First-principles data

Q: What does GGA-PBE give for a W atom occupying a Nb lattice site (W_{Nb}) in NbAsP in C2/m (doped with 16.7% tungsten)?
A: The cell parameter a is 9.101 Å, the lattice parameter b is 3.335 Å, the c-axis lattice parameter is 7.693 Å, the average distance from the dopant site to its 9 nearest neighbors is 2.652 Å and the atomic volume change ΔΩ/Ω0 is -1.079 %.

Q: What does GGA-PBEsol give for CrMo2TaN4 in P-6m2?
A: The cell parameter a is 2.821 Å and the c-axis lattice parameter is 11.10 Å.

Q: What does r2SCAN meta-GGA give for Na4SeSO8 in F222?
A: The cell parameter a is 5.984 Å, the lattice parameter b is 9.915 Å and the c-axis lattice parameter is 12.42 Å.

Q: What does r2SCAN meta-GGA give for a Cd atom occupying an Ag lattice site (Cd_{Ag}) (site 5 of 5) in In3Ag12Au in Pmmm (doped with 4.17% cadmium)?
A: The cell parameter a is 4.170 Å, the lattice parameter b is 5.899 Å, the c-axis lattice parameter is 11.85 Å, the average distance from the dopant site to its 12 nearest neighbors is 2.965 Å and the atomic volume change ΔΩ/Ω0 is 0.477 %.

Task: estimate the GGA-PBEsol result for Pd substituting for Ag in BaIrAgIn2 in I4mm (1 in 5).
Answer: cell parameter a 4.532 Å, c-axis lattice parameter 11.75 Å, average distance from the dopant site to its 5 nearest neighbors 2.742 Å and atomic volume change ΔΩ/Ω0 -0.943 %

Task: estimate the GGA-PBE result for Mo substituting for Hf in Al4Hf2C5 in C2/m (1 in 6).
Answer: cell parameter a 5.740 Å, lattice parameter b 3.314 Å, c-axis lattice parameter 13.76 Å, average distance from the dopant site to its 6 nearest neighbors 2.311 Å and atomic volume change ΔΩ/Ω0 -1.226 %

Q: What does GGA-PBEsol give for GaInZn2Sc2O8 in Cm?
A: The cell parameter a is 17.59 Å, the lattice parameter b is 3.346 Å and the c-axis lattice parameter is 5.770 Å.

Q: What does r2SCAN+D3(BJ) give for an As atom occupying a Te lattice site (As_{Te}) in GaInSeTe in R3m (substitution level 1/7)?
A: The cell parameter a is 4.045 Å, the c-axis lattice parameter is 24.74 Å, the average distance from the dopant site to its 3 nearest neighbors is 2.427 Å and the atomic volume change ΔΩ/Ω0 is -2.301 %.

Task: estimate the r2SCAN meta-GGA result for a C atom occupying a B lattice site (C_{B}) (7-fold site) in oP10-iron tetraboride (doped with 6.25% carbon).
Answer: cell parameter a 4.580 Å, lattice parameter b 5.239 Å, c-axis lattice parameter 2.951 Å, average distance from the dopant site to its 7 nearest neighbors 1.892 Å and atomic volume change ΔΩ/Ω0 -0.514 %

Q: What does GGA-PBEsol give for ordered Sc0.6Al0.4N in Immm?
A: The cell parameter a is 3.034 Å, the lattice parameter b is 4.389 Å and the c-axis lattice parameter is 15.16 Å.

Q: What does r2SCAN meta-GGA give for Ni4Pd2PtMn in P4mm?
A: The cell parameter a is 3.728 Å and the c-axis lattice parameter is 7.358 Å.

Q: What does PBE+D3(BJ) give for AlBNP in P-6m2?
A: The cell parameter a is 3.163 Å and the c-axis lattice parameter is 6.492 Å.

Task: estimate the r2SCAN+D3(BJ) result for ordered GaTe0.75S0.25 in P1.
Answer: cell parameter a 3.962 Å, lattice parameter b 6.834 Å and c-axis lattice parameter 8.641 Å

Task: estimate the GGA-PBEsol result for NbTiS4 in Cmmm.
Answer: cell parameter a 8.309 Å, lattice parameter b 8.424 Å, c-axis lattice parameter 3.317 Å, ρ 3.848 g/cc, mean nearest-neighbour distance 2.378 Å and shortest interatomic distance d_min 2.351 Å

Q: What does GGA-PBEsol give for a P atom occupying a N lattice site (P_{N}) in ordered W0.5Mo0.5N in P63/mmc (substitution level 1/16)?
A: The cell parameter a is 2.868 Å, the c-axis lattice parameter is 11.46 Å, the average distance from the dopant site to its 6 nearest neighbors is 2.299 Å and the atomic volume change ΔΩ/Ω0 is 2.940 %.

Q: What does r2SCAN meta-GGA give for Al5GaAs6 in P3m1?
A: The cell parameter a is 4.014 Å and the c-axis lattice parameter is 19.65 Å.

Task: estimate the PBE+D3(BJ) result for NbSe2 in P63/mmc.
Answer: cell parameter a 3.419 Å and c-axis lattice parameter 12.55 Å
Measurements on it find a = 3.44 Å (2H (C27)).

Q: What does GGA-PBEsol give for cesium trichlorotitanate(III) (CsTiCl3) in Pm-3m (remark: not the ground state)?
A: The cell parameter a is 5.000 Å, the ρ is 3.814 g/cc, the mean nearest-neighbour distance is 2.707 Å and the mean bond length at the Cl site for 2-fold coordination is 2.500 Å.

Q: What does GGA-PBEsol give for a P atom occupying a S lattice site (P_{S}) (site 1 of 2) in 4H-zinc(II) sulfide (substitution level 1/16)?
A: The cell parameter a is 3.771 Å, the c-axis lattice parameter is 12.46 Å, the average distance from the dopant site to its 4 nearest neighbors is 2.301 Å and the atomic volume change ΔΩ/Ω0 is 0.181 %.

Task: estimate the GGA-PBEsol result for Te substituting for Cl in rock-salt KCl in Fm-3m (1 in 16).
Answer: cell parameter a 6.286 Å, average distance from the dopant site to its 6 nearest neighbors 3.313 Å and atomic volume change ΔΩ/Ω0 3.074 %

Q: What does GGA-PBE give for a Pb atom occupying an In lattice site (Pb_{In}) (site 4 of 4) in GaIn2N3 in P3m1 (doped with 25% lead)?
A: The cell parameter a is 3.482 Å, the c-axis lattice parameter is 17.39 Å, the average distance from the dopant site to its 4 nearest neighbors is 2.299 Å and the atomic volume change ΔΩ/Ω0 is 3.818 %.

Q: What does GGA-PBEsol give for a Te atom occupying an As lattice site (Te_{As}) (site 1 of 3) in ordered GaAs0.6Sb0.4 in Cm (substitution level 1/9)?
A: The cell parameter a is 7.285 Å, the lattice parameter b is 4.195 Å, the c-axis lattice parameter is 17.05 Å, the average distance from the dopant site to its 4 nearest neighbors is 2.739 Å and the atomic volume change ΔΩ/Ω0 is 2.036 %.

Q: What does GGA-PBE give for an O atom occupying a N lattice site (O_{N}) (site 3 of 4) in VTi4CN4 in R3m (doped with 25% oxygen)?
A: The cell parameter a is 3.013 Å, the c-axis lattice parameter is 37.13 Å, the average distance from the dopant site to its 6 nearest neighbors is 2.224 Å and the atomic volume change ΔΩ/Ω0 is 2.152 %.

Task: estimate the r2SCAN meta-GGA result for SrPd2Ge2 in I4/mmm.
Answer: cell parameter a 4.394 Å and c-axis lattice parameter 10.31 Å
In experiments on it, a = 4.397, c = 10.065 Å (ThCr2Si2-type body-centered tetragonal, X-ray powder diffraction).

Q: What does PBE+D3(BJ) give for MoReS4 in Pmma?
A: The cell parameter a is 12.05 Å, the lattice parameter b is 3.107 Å, the c-axis lattice parameter is 5.441 Å, the ρ is 6.692 g/cc, the mean nearest-neighbour distance is 2.386 Å and the average interlayer spacing is 6.025 Å.

Task: estimate the GGA-PBE result for a Mo atom occupying a Ru lattice site (Mo_{Ru}) in SnCoRu2 in Fm-3m (substitution level 1/16) (remark: doubtful).
Answer: cell parameter a 6.202 Å, average distance from the dopant site to its 8 nearest neighbors 2.702 Å and atomic volume change ΔΩ/Ω0 0.172 %

Q: What does GGA-PBE give for Pt2Co3Mn3 in P4mm (remark: not the ground state)?
A: The cell parameter a is 3.790 Å and the c-axis lattice parameter is 7.444 Å.

Task: estimate the r2SCAN meta-GGA result for a C atom occupying a N lattice site (C_{N}) in h-scandium mononitride in P63/mmc (substitution level 1/16).
Answer: cell parameter a 3.728 Å, c-axis lattice parameter 4.486 Å, average distance from the dopant site to its 5 nearest neighbors 2.215 Å and atomic volume change ΔΩ/Ω0 0.818 %

Task: estimate the GGA-PBE result for Bi substituting for Te in Pb3SSeTe in P3m1 (1 in 4).
Answer: cell parameter a 4.409 Å, c-axis lattice parameter 10.90 Å, average distance from the dopant site to its 6 nearest neighbors 3.216 Å and atomic volume change ΔΩ/Ω0 -0.403 %

Q: What does GGA-PBE give for Al2InGaO6 in P-3m1?
A: The cell parameter a is 3.191 Å and the c-axis lattice parameter is 11.96 Å.

Q: What does GGA-PBEsol give for P substituting for O in Cu2O in P42/nnm (under +0.8% of biaxial strain in the (001) plane, 1 in 8)?
A: The cell parameter a is 4.283 Å, the c-axis lattice parameter is 4.372 Å, the average distance from the dopant site to its 4 nearest neighbors is 2.127 Å and the atomic volume change ΔΩ/Ω0 is 5.554 %.

Task: estimate the PBE+D3(BJ) result for an Al atom occupying a W lattice site (Al_{W}) (next to 3 S and 3 Se) in W2NbS4Se2 in Cm (doped with 25% aluminum).
Answer: cell parameter a 12.24 Å, lattice parameter b 3.268 Å, c-axis lattice parameter 9.727 Å, average distance from the dopant site to its 6 nearest neighbors 2.504 Å and atomic volume change ΔΩ/Ω0 2.195 %